DFT results

We ran PBEsol+DMFT on 2H-NbSe2 (P63/mmc) and found that its largest persistent d-electron local moment in the paramagnet is 0.279 μB, its maximum short-time (τ = 0) d-shell moment is 1.714 μB and its quasiparticle mass renormalisation is 1.209.
We ran r2SCAN+D3(BJ) on GaAlP2 (C2/m) and found that its frequency of the lowest Γ-point optical mode (negative values denote imaginary frequencies) is 78.69 1/cm.
We ran PBEsol on hexagonal gallium(III) sulfide (+2% biaxial strain in the (11-20) plane, other dimensions held) and found that its longest Ga bond length in the first coordination shell is 2.348 Å.
We ran PBEsol on K3 Sc3 Se5 Te1 (Cm) and found that its formation energy is -1.56 eV/atom.
When Nb4CuIn (I422) is calculated with HSE06, the bulk modulus B_0 is 170 GPa.
When Nb1 Ni2 Si2 (I4/mmm) is calculated with PET-OMat-S (machine-learned potential) (remark: without LO-TO splitting), the highest optical phonon frequency at Γ is 535 1/cm.
When ordered In0.25Al0.75As0.25Sb0.75 (Cm) is calculated with r2SCAN, the frequency of the lowest Γ-point optical mode (negative values denote imaginary frequencies) is 42.36 1/cm.
When Ag1 Ni4 (C2/m) is calculated with LDA (VWN), the near-Fermi-level density of states (DOS, window half-width ≈ 0.4 eV) is 1.442 states/eV per atom, the electron spin polarization in an energy window around E_F is -59.40 % and the maximum atom-resolved spin moment is 0.660 μB.
We ran r2SCAN+D3(BJ)-ATM on Sr2AlNbO6 (Fm-3m) (+0.8% uniaxial strain along [110]) (remark: without LO-TO splitting) and found that its highest optical phonon frequency at Γ is 851 1/cm.
We ran PET-OMat-S (machine-learned potential) on Bi1 In2 O6 Sb1 (Pmn2_1) (-1% uniaxial strain along [001]) and found that its strain energy is 0.505 meV/atom and its stress along the uniaxial loading direction (positive for tension) is -1.208 GPa.
We ran rev-vdW-DF2 on ordered InP0.8Sb0.2 (R3m) and found that its computed E_gap is 0.00 eV.
As measured, NbN (P-6m2) has a volume of 10.44 Å³/atom (diffraction). When WC-type niobium nitride is calculated with LAK, the volume per atom is 11.2 A^3/atom.
When As3 Y2 Zr1 (I4/mmm) is calculated with PBEsol, the bulk modulus B_0 is 97 GPa.
We ran PBEsol on Ba1 Mg1 Sr1 Te3 (Cmcm) and found that its electron band mass is 0.39 m0.
We ran LDA (VWN) on Sb1 Se1 Zr1 (Immm) and found that its near-Fermi-level density of states (DOS, window half-width ≈ 0.2 eV) is 0.202 states/eV per atom.
When Nb1 Ni1 Pd1 Ta1 (P4mm) is calculated with PBEsol, the elastic constant C13 is 173.5 GPa, the elastic constant C33 is 301.4 GPa, the elastic constant C44 is 103.7 GPa, the free-carrier plasma energy averaged over all directions is 4.515 eV, the ħω_p,ab is 4.775 eV and the ω_p ∥ c is 3.944 eV.
We ran r2SCAN+rVV10 on As2 Ba2 Mn1 O2 Zn2 (I4/mmm) (-1% biaxial strain in the (001) plane) and found that its near-Fermi-level density of states (DOS, window half-width ≈ 0.2 eV) is 0.058 states/eV per atom, its electron spin polarization in an energy window around E_F is 33.94 %, its maximum atom-resolved spin moment is 4.134 μB, its strain energy is 2.084 meV/atom and its avg. in-plane stress (+ = tension) is -1.780 GPa.
We ran r2SCAN on Al3 N6 Sc2 Y1 (P3m1) (remark: without LO-TO splitting) and found that its highest optical phonon frequency at Γ is 746 1/cm.
When Ba2 F1 O3 Y1 (P4/nmm) is calculated with SOGGA, the formation energy is -3.23 eV/atom.
We ran GAM on Al3 Ga2 In1 P6 (P3m1) and found that its one-third of the trace of the high-frequency dielectric tensor is 8.148 and its directionally averaged long-wavelength refractive index is 2.854.
We ran WC on ordered AgGa0.5Al0.5O2 (P-3m1) and found that its computed E_gap is 1.01 eV.
When Nb8Mn (I4/mmm) is calculated with PBEsol, the bulk modulus B_0 is 191 GPa.
We ran r2SCAN on La1 Li1 S1 Te1 (R-3m) (+1.5% biaxial strain in the (10-10) plane) (remark: without LO-TO splitting) and found that its highest optical phonon frequency at Γ is 302 1/cm.
We ran PBEsol+D3 on ordered InP0.5As0.5 (R3m) (+3% biaxial strain in the (0001) plane, other dimensions held) and found that its strain energy is 20.80 meV/atom and its avg. in-plane stress (+ = tension) is 3.851 GPa.